First-principles data

Li<sub>5</sub>MnPt<sub>6</sub> (Immm, no. 71), collinear AFM, moments changing sign from one (110) plane to the next by PBEsol => volume 13.4 Å³/atom
Au4Ag2Cd3 (C2/m) by PBEsol => volume 18.0 Å³/atom
Y<sub>4</sub>GeSe<sub>3</sub> (P2/c, no. 13) by SevenNet-0 (machine-learned potential) => volume 24.6 Å³/atom
Sc5Ag4Cd (P4/mmm) by PBEsol => volume 19.7 Å³/atom
VFeCoGa (F-43m, no. 216) by PBEsol => volume 11.4 Å³/atom
TaTiCo2 (P21/m) by MACE-MPA-0 (machine-learned potential) => volume 13.8 Å³/atom
C<sub>24</sub>H<sub>12</sub>Cl<sub>4</sub>N<sub>4</sub>O<sub>2</sub>S<sub>8</sub> (P-1, no. 2), under an applied pressure of 1.5 GPa by r2SCAN+D3(BJ) => volume 11.7 Å³/atom; vs lab value: C24H12Cl4N4O2S8 (P-1) at ambient pressure: volume 13.26 Å³/atom (293 K, diffraction)
In2CS (P-4m2) by PBEsol => volume 20.4 Å³/atom